{"compound": "Ba2ZrTiO6", "space_group": "P4/mmm", "method": "revTPSS", "calculated bandgap [eV]": 1.90, "lab value": "Ba2ZrTiO6 (alloy, Pm-3m): band gap 3.3 eV (diffuse reflectance)"}
{"compound": "AlN (aluminum nitride)", "system": "+3.6% shear strain between [0001] and [1-100]", "method": "PW91", "calculated bandgap [eV]": 4.01, "lab value": "unstrained AlN (adamantine, P63mc): band gap 6.2 eV (300 K)"}
{"compound": "TiMoCo4", "space_group": "F-43m", "method": "DFT-r2SCAN", "calculated bandgap [eV]": 0.00}
{"compound": "In2AlGaO6", "space_group": "R3", "system": "+1% biaxial strain in the (0001) plane", "method": "HSE06@PBE", "calculated bandgap [eV]": 3.64}
{"compound": "InPbTe", "space_group": "R-3m", "method": "DFT-r2SCAN", "calculated bandgap [eV]": 0.00}
{"compound": "InGaTe2", "system": "atomically thin sheet", "method": "DFT (LDA)", "calculated bandgap [eV]": 1.32}
{"compound": "La7Ni3", "space_group": "P63mc", "system": "+4.5% shear strain between [11-20] and [0001]", "method": "DFT-PBEsol", "calculated bandgap [eV]": 0.00, "lab value": "unstrained La7Ni3 (hexagonal, P63mc): band gap 0 eV (a metal, no gap)"}
{"compound": "HfZrGe2O8", "space_group": "I-4", "method": "MS2", "calculated bandgap [eV]": 4.27}
{"compound": "Hf2ZrS6", "system": "atomically thin sheet", "method": "HSE06@PBE", "calculated bandgap [eV]": 2.08}
{"compound": "AuF2 (gold difluoride)", "system": "atomically thin sheet", "method": "DFT-HSE06", "calculated bandgap [eV]": 0.00}
{"compound": "HfZrO4 (HZO)", "space_group": "P21/c", "method": "DFT-PBE", "calculated bandgap [eV]": 3.70}
{"compound": "Cs2Au2Br5Cl", "space_group": "Fmm2", "system": "+1.5% biaxial strain in the (001) plane", "method": "PBE+D3(BJ)", "calculated bandgap [eV]": 0.84}
{"compound": "SbAl2PAs2", "space_group": "Cm", "method": "HSE06@PBE", "calculated bandgap [eV]": 0.56}
{"compound": "AlBNP", "space_group": "P-6m2", "system": "+0.75% biaxial strain in the (0001) plane", "method": "PBE+D3", "calculated bandgap [eV]": 0.72}
{"compound": "defect chalcopyrite CdGa2Se4", "space_group": "I-4", "method": "DFT-PBEsol", "calculated bandgap [eV]": 1.34, "lab value": "band gap 2.43 eV (defect chalcopyrite, 298 K)"}
{"compound": "hcp Ir", "space_group": "P63/mmc", "system": "-2% biaxial strain in the (0001) plane", "method": "DFT-PBE", "calculated bandgap [eV]": 0.00, "lab value": "unstrained Ir (Fm-3m): band gap 0 eV (a metal, no gap)"}